{"compound": "chalcopyrite MgSiN₂", "space_group": "I4̄2d", "measured": "MgSiN2 (Pna21): smallest direct gap = 6.35 eV (film, optical transmittance)", "method": "DFT-LDA", "calculated direct band gap [eV]": 3.599}
{"compound": "Mo₂RhIr", "space_group": "Pmmm", "method": "DFT (PBEsol)", "formation energy per atom [eV atom⁻¹]": -0.26}
{"compound": "RuNi3Ge2", "space_group": "P4mm", "method": "HSE06 hybrid DFT", "near-Fermi-level density of states (DOS, window half-width ≈ 0.2 eV) [states/eV per atom]": 0.397}
{"compound": "ScV₃O₄Cl₄", "space_group": "Fmm2", "method": "MS1", "maximum local spin moment [μB]": 1.869}